Simulation summary

Formula	Symmetry	Method	Remark	Result	observed
HfZr2S6	P-3m1	MACE-MPA-0 (machine-learned potential)	-	elastic stiffness constant C44 28.64 GPa; polycrystalline Poisson's ratio ν (Hill average) 0.220; polycrystalline longitudinal sound velocity 5.424 km s⁻¹; aggregate shear-wave velocity VS 3.252 km s⁻¹; ΘD (elastic) 405.6 K	-
GaIn₂LuO₆	R3	MACE-MPA-0+D3(BJ) (machine-learned potential)	-	elastic stiffness constant C44 66.74 GPa; polycrystalline Poisson's ratio ν (Hill average) 0.319; polycrystalline longitudinal sound velocity 5.707 km s⁻¹; aggregate shear-wave velocity VS 2.943 km s⁻¹; ΘD (elastic) 426.1 K	-
LaN₃Y₂	P3̄m1	MACE-MPA-0 (machine-learned potential)	-	elastic stiffness constant C44 88.76 GPa; polycrystalline Poisson's ratio ν (Hill average) 0.230; polycrystalline longitudinal sound velocity 6.553 km s⁻¹; aggregate shear-wave velocity VS 3.881 km s⁻¹; ΘD (elastic) 507.6 K	-
Co₄MgO₅	I4̄m2	rigid-ion Morse (force field)	-	elastic stiffness constant C44 60.63 GPa	-
CCrNNb	P3m1	MACE-MPA-0 (machine-learned potential)	-	elastic stiffness constant C44 119.5 GPa; polycrystalline Poisson's ratio ν (Hill average) 0.302; polycrystalline longitudinal sound velocity 7.438 km s⁻¹; aggregate shear-wave velocity VS 3.963 km s⁻¹; ΘD (elastic) 616.5 K	-
Al₃Co	R3̄m	MACE-MPA-0 (machine-learned potential)	-	elastic stiffness constant C44 41.81 GPa; polycrystalline Poisson's ratio ν (Hill average) 0.311; polycrystalline longitudinal sound velocity 6.110 km s⁻¹; aggregate shear-wave velocity VS 3.201 km s⁻¹; ΘD (elastic) 440.6 K	-
Ag3In	P-6m2	PET-OMAD-S (machine-learned potential)	-	elastic stiffness constant C44 31.48 GPa; polycrystalline Poisson's ratio ν (Hill average) 0.348; polycrystalline longitudinal sound velocity 3.591 km s⁻¹; aggregate shear-wave velocity VS 1.734 km s⁻¹; ΘD (elastic) 220.8 K	-
CoCu3	P63/mmc	EAM (force field)	-	elastic stiffness constant C44 39.72 GPa; polycrystalline Poisson's ratio ν (Hill average) 0.323; polycrystalline longitudinal sound velocity 4.813 km s⁻¹; aggregate shear-wave velocity VS 2.459 km s⁻¹; ΘD (elastic) 360.7 K	-
Ga₂S₃	P3̄m1	PET-OMat-S+D3(BJ) (machine-learned potential)	-	elastic stiffness constant C44 20.49 GPa; polycrystalline Poisson's ratio ν (Hill average) 0.251	-
Ba₂O₆PbTi	P4/mmm	MACE-MPA-0 (machine-learned potential)	-	elastic stiffness constant C44 66.12 GPa	-
VPtSi	P-62m	PET-OMat-S (machine-learned potential)	not the ground state	elastic stiffness constant C44 99.03 GPa; polycrystalline Poisson's ratio ν (Hill average) 0.296; polycrystalline longitudinal sound velocity 5.220 km s⁻¹; aggregate shear-wave velocity VS 2.809 km s⁻¹; ΘD (elastic) 382.9 K	-
AsTa	I4₁md	DFT-PBE	-	elastic stiffness constant C44 86.63 GPa	-
Cu₁₀ScSr	P6/mmm	SevenNet-0 (machine-learned potential)	-	elastic stiffness constant C44 31.97 GPa	-
fluorite-type Al2Cu	Fm-3m	DFT-PBEsol	-	elastic stiffness constant C44 65.27 GPa; polycrystalline Poisson's ratio ν (Hill average) 0.261; polycrystalline longitudinal sound velocity 6.632 km s⁻¹; aggregate shear-wave velocity VS 3.770 km s⁻¹; ΘD (elastic) 497.8 K	Al2Cu (I4/mcm): Poisson's ratio 0.34, Debye temperature 402 K (single crystal, from elastic constants, pulse-echo-overlap elastic constants at 4.2 K)
As₂GeSTe₃	R3m	DFT (LDA)	-	elastic stiffness constant C44 33.97 GPa; polycrystalline Poisson's ratio ν (Hill average) 0.254; polycrystalline longitudinal sound velocity 3.721 km s⁻¹; aggregate shear-wave velocity VS 2.136 km s⁻¹; ΘD (elastic) 243.3 K	-
In3AlO6	R3	MACE-MPA-0+D3(BJ) (machine-learned potential)	-	elastic stiffness constant C44 76.51 GPa; polycrystalline Poisson's ratio ν (Hill average) 0.304; polycrystalline longitudinal sound velocity 6.480 km s⁻¹; aggregate shear-wave velocity VS 3.436 km s⁻¹; ΘD (elastic) 503.9 K	-